DFT results

Calculations on a two-dimensional crystal of Ti₂Te₂P [R3̄m] (layer count 3) with optB88-vdW yield a density of states within about 0.2 eV of the Fermi energy of 0.464 states/eV per atom.
With GGA-PBEsol, we obtain for β-Si₃N₄ a lattice constant a of 7.625 Å and a cell length c of 2.910 Å. Experimentally, it has a = 7.604, c = 2.908 Å (β).
With r²SCAN, we obtain for the (010) surface plane of PtPd₂Ni₃Si₃ [Amm2] (5.3 Å thin film) (remark: doubtful: it includes the strain energy of another functional's geometry) a γ_surf of 1.8 J m⁻².
Calculations on the (110) surface of Cs3CoF6 [Fm-3m] (10.2 Å film) with r²SCAN (remark: not the ground state; doubtful: the run may have ended in a false, metastable or unconverged electronic or spin state) yield an E_vac − E_CBM of 4.4 eV.
Calculations on the (010) surface plane of Sn₂GeSi [Cm] (11.0 Å thin film) with GGA-PBEsol yield a γ_surf of 0.6 J m⁻².
Calculations on Cd_Li in RbLi₂H₃ [P3̄m1] (sublattice concentration 1/8) with GGA-PBE yield a substitution energy of 1.8 eV.
Calculations on a two-dimensional crystal of AlGa₅Se₆ with HSE06@PBE (remark: doubtful) yield an E_vac − E_CBM of 3.4 eV.
Calculations on Al_Au× in Al₂Au [I4/mcm] (24 atoms per supercell) with PBE+D3 yield a density of states within about 0.4 eV of the Fermi energy of 0.311 states/eV per atom.
With PBE+D3, we obtain for the (100) surface plane of epsilon-Ag₃Sn (9.8 Å thin film) (remark: doubtful: it includes the strain energy of another functional's geometry) a γ_surf of 1.0 J m⁻².
With PBE+D3(BJ), we obtain for Bi_Sn in SnGeSSe₃ [P3m1] (-1.6% biaxial strain in the (0001) plane, 1/4 doping) a substitution energy of 1.2 eV.
With r2SCAN+D3(BJ), we obtain for V_Ta× in TaMoS₃Se [P3m1] (24 atoms per supercell) a density of states within about 0.4 eV of the Fermi energy of 0.191 states/eV per atom.
With MACE-MPA-0 (machine-learned potential), we obtain for V_Sn× in CdSnO₃ [C2/m] (30-atom supercell, elemental reference states) a defect formation enthalpy ΔHf of 9.6 eV.
Calculations on the (112̄0) surface plane of W₂Ag [P3̄m1] (6.9 Å thin film) with GGA-PBE yield an average distance from each atom to its closest neighbor of 2.651 Å, a slab thickness d between the centres of the outermost atoms of 5.241 Å and a shortest interatomic distance of 2.643 Å.
Calculations on AgSbO3 [R-3c] with GGA-PBE (remark: doubtful) yield a V/N of 12 Å³ per atom. In the lab, AgSbO3 (Fd-3m) shows a volume of 13.44 Å³/atom (298 K, diffraction).
Calculations on the (101̄0) surface plane of VCrSe₂ [P3̄m1] (12.6 Å thin film) with GGA-PBEsol (remark: not the ground state; doubtful) yield a work function of 4.6 eV.
Calculations on the (010) surface of PbCd4S5 [C2/m] (7.8 Å film) with r²SCAN yield an E_vac − E_CBM of 4.0 eV.